Simulation summary

HgS2Se2Zn3 (Cm, No. 8)
functional: DFT-PBE
B0: 58 GPa

CdO4SiZn (I2_12_12_1, No. 24)
functional: MACE-MPA-0+D3(BJ) (machine-learned potential)
B0: 104 GPa

Li3PS2Se2 (P-42_1m, No. 113), (100) slab, 15.4 Å thin film
functional: DFT (LDA)
ionization potential (IP): 5.88 eV

NbS6W2 (Cm, No. 8)
functional: rVV10
formation energy from the elements: -0.99 eV atom⁻¹

tetragonal germanium disulfide (I-42d, No. 122), (110) slab, 7.9 Å thin film
functional: DFT-r2SCAN
ionization potential (IP): 6.90 eV

MgCu3S2Se2 (P3m1), Ag substituting for Mg, 1 in 4
functional: DFT-PBEsol
substitutional energy: 2.95 eV

CSi5 (I-4m2, No. 119), (100) slab, slab thickness 3.6 Å, H-passivated
functional: DFT-PBEsol
slab thickness between the outermost non-H nuclei: 2.789 Å
smallest separation between two non-hydrogen atoms: 1.902 Å

GaSe (gallium selenide) (P6_3/mmc, No. 194), (11-20) slab, 7.7 Å thin film
functional: DFT-PBE
remark: doubtful: the cells may differ in a second way, such as a distortion that only some of them made, so their differences needn't come from the stated change
surface energy σ: 0.08 J m⁻²

MgS2 (R-3m, No. 166), (11-20) slab, 9.8 Å thin film
functional: DFT-r2SCAN
remark: doubtful: it includes the strain energy of another functional's geometry
surface energy σ: 0.68 J m⁻²

Ga3P2Sb (P3m1, No. 156), (11-20) slab, 4.0 Å thin film
functional: DFT-HSE06
computed direct band gap: 2.484 eV
experiment: Ga3P2Sb (alloy, F-43m): band gap 1.7 eV (film, spectroscopic ellipsometry)

AlAsInSb (R3m, No. 160), neutral Al on the In site (Al(In)), 28-atom supercell, referenced to the pure elements
functional: PBE+D3
remark: doubtful: it includes the strain energy of another functional's geometry
formation enthalpy: -0.37 eV

C3NbTa2 (I4/mmm, No. 139), N substituting for C (N(C)) (next to 4 Nb and 2 Ta), 1/15 substitution
functional: DFT-PBEsol
substitutional energy: -1.11 eV